Simulation summary

At the PBEsol level, BiTlS3 (space group R3c) (at 0.5 GPa) shows a volume per atom of 25.5 Å³/atom.
According to PBEsol, ScTaMn4 (space group #187) has a volume per atom of 12.9 Å³/atom.
At the r²SCAN level, HfMoCN (space group #156) ((0001)-plane biaxial strain: -2.4%) shows a volume per atom of 11.3 Å³/atom.
At the PBE+D3(BJ) level, WPCl (space group #187) shows a volume per atom of 16.9 Å³/atom.
At the LDA level, Cu3Au3InSn (space group #25) shows a volume per atom of 16.7 Å³/atom.
According to GFN1-xTB (tight binding), ZnCdGa4O8 (space group #216) has a volume per atom of 11.9 Å³/atom.
According to PBE+D3(BJ), SbInSeTe2 (space group #160) has a volume per atom of 29.0 Å³/atom.
At the r²SCAN level, cubic perovskite BaMoO3 (space group Pm-3m) (at 10 GPa) shows a volume per atom of 12.6 Å³/atom.
According to bond-order (force field), Cd3SeTe2 (space group #21) ((100)-plane biaxial strain: -3%) (remark: doubtful: it relaxed to a cell whose proportions differ from the given one's by over 8%) has a volume per atom of 27.7 Å³/atom.
According to PBEsol+D3(BJ), Zn4SeTe3 (space group #25) has a volume per atom of 25.6 Å³/atom.
Experimentally, unstrained BaPbO3 (Imma) has a volume of 15.44 Å³/atom (diffraction). At the PBE level, BaPbO3 (space group Imma) (-0.5% uniaxial strain along [100]) shows a volume per atom of 16.4 Å³/atom.
According to PET-MAD-S 1.6 (machine-learned potential), InBAlN3 (space group #156) has a volume per atom of 10.6 Å³/atom.
According to PBEsol, Pb2CoZnS4 (space group P4/mmm) has a volume per atom of 24.0 Å³/atom.
According to r2SCAN+D3(BJ), Ge3S2Se4 (space group #164) has a volume per atom of 21.7 Å³/atom.
According to MACE-MPA-0 (machine-learned potential), Pb3ZrNb2O9 (space group Cmm2) has a volume per atom of 14.6 Å³/atom.
According to PBEsol, Sn6SSe2Te3 (space group #12) ((001)-plane biaxial strain: +1%) has a volume per atom of 28.3 Å³/atom.